Compound, Symmetry, System, Functional, Remark, Result, measured
MoPd4, I4/m, -, MEAM (force field), -, C44 86.68 GPa; Poisson's ratio (Hill) 0.373; longitudinal sound speed in the polycrystalline material 5.010 km/s; transverse elastic wave velocity in the polycrystal 2.251 km/s; θ_D^el 307.8 K, -
Ir2CoPt, P4mm, spins 90° spiral, DFT (PBEsol), -, mean nearest-neighbour distance 2.610 angstrom, -
Sc5In4Ge, P4/mmm, -, PET-OMAD-S (machine-learned potential), -, K_0 72 GPa, -
Na2TeCl4Br2, I4/mmm, -, DFT (PBEsol), -, calculated smallest valence-to-conduction band gap at the same k-point 2.388 eV, -
Co2Pt3Ni2, I4mm, -1.2% uniaxial strain along [110], r2SCAN meta-GGA, -, V/N 13 A^3/atom, -
Ba3Sc2Cu2O5S2, I4/mmm, under biaxial strain of -1% in the (110) plane, HSE06 hybrid DFT, -, calculated energy band gap 3.0 eV, "unstrained Ba3Sc2Cu2O5S2 (I4/mmm): band gap 3.27 eV (powder, diffuse reflectance)"
AsOF, P21, under biaxial strain of +0.5% in the (010) plane, rev-vdW-DF2, -, m_e* 1.22 m_0, -
Ru3CuGa4, R-3m, pressurized to 12 GPa, MACE-MPA-0 (machine-learned potential), -, V/N 13 A^3/atom, -
Mo2SnSe6, Cm, "-2.4% biaxial strain in (001), no Poisson relaxation", rev-vdW-DF2, -, calculated energy band gap 0.0 eV, -
La2Pt, Pnma, -, mBEEF, -, "near-Fermi-level density of states (DOS, window half-width ≈ 0.4 eV) 0.937 states/eV per atom", -
U2NBiTe2, P-4m2, -, r2SCAN meta-GGA, -, ΔH_f -0.3 eV/atom, -
RuFeP4, P2/m, "+2% biaxial strain in the (001) plane, other dimensions held", r2SCAN+rVV10, -, m_e* 1.16 m_0, -
YTiNbIr2, I-4m2, -, DFT (PBEsol), -, C33 243.2 GPa; C44 42.69 GPa; Poisson's ratio (Hill) 0.364; longitudinal sound speed in the polycrystalline material 4.750 km/s; transverse elastic wave velocity in the polycrystal 2.193 km/s; θ_D^el 273.7 K, -
FeSnPb, Ima2, spins alternating (001) planes, rMS-RPBEl, doubtful: it includes the strain energy of another functional's geometry, energy difference E − E(FM start) -9.25 meV per Fe atom, -
CO2 (carbon dioxide), P42/mnm, pressurized to 2 GPa, HSE06+D3, doubtful: two programs disagree under rVV10, volume change -14.93 %, -
Ta4ZnPbC2, P-6m2, -, PET-OMAD-S (machine-learned potential), -, lowest zone-center optical phonon frequency (negative if imaginary) 43.03 cm⁻¹, -